Calculated properties

PBE gives Ga2NP (P3m1) a second-order elastic constant C33 of 234.3 GPa, a second-order elastic constant C44 of 50.84 GPa, a Poisson's ratio (Hill) of 0.272, an empirical-model Hv of 8.172 GPa, a polycrystalline longitudinal sound velocity of 6.034 km s⁻¹ and a polycrystalline shear wave velocity of 3.377 km s⁻¹.

r2SCAN predicts that Ti3VSi8 (Amm2) (-2.4% (001) biaxial strain, out-of-plane dimension fixed) has an electronic density of states near the Fermi level (within about 0.4 eV) of 0.318 states/eV per atom, a total energy per atom referenced to zero strain of 22.71 meV/atom and an average in-plane normal stress (+ tensile, − compressive) of -11.54 GPa.

MACE-MPA-0 (machine-learned potential) gives Ti3CuAl2 (P2/m) (remark: without LO-TO splitting) a highest phonon wavenumber at q = 0 (without LO–TO splitting) of 316 cm⁻¹.

PET-MAD-S 1.6 (machine-learned potential) predicts that Ga4PAs2Sb (Pm) has a bulk modulus K of 62 GPa.

PBE+SOC gives a 2D sheet of ordered W0.5Mo0.5Te2 an electron affinity (EA) of 3.7 eV.

SevenNet-0 (machine-learned potential) predicts that Sr3LaSi8 (R32) (remark: without LO-TO splitting) has a highest phonon wavenumber at q = 0 (without LO–TO splitting) of 343 cm⁻¹.

PBEsol gives Y2HfSiO7 (Cm) a calculated minimum vertical band gap of 4.745 eV.

PET-OMAD-S (machine-learned potential) gives PbSi9 (C2) a formation enthalpy of 0.3 eV/atom.

PET-OMAD-S (machine-learned potential) predicts that TiO2 (P3221) (+1.6% biaxial strain in the (0001) plane, other dimensions held) has a total energy per atom referenced to zero strain of 4.719 meV/atom and an average in-plane normal stress (+ tensile, − compressive) of 2.403 GPa.

r2SCAN predicts that ZrSiTe (P4/nmm) (remark: doubtful: it relaxed to a cell whose proportions differ from the given one's by over 8%) has a bulk modulus K of 42 GPa. Experiment gives ZrSiTe (P4/nmm) a bulk modulus of 40.9 GPa (single crystal, high-pressure single-crystal X-ray diffraction).

HSE06@PBE predicts that cristobalite-type BAsO4 (I-4) (+1.5% biaxial strain in the (110) plane) has a calculated minimum vertical band gap of 6.898 eV.

PBEsol predicts that InGa2TiSb4 (Pmm2) has a formation enthalpy of 0.0 eV/atom.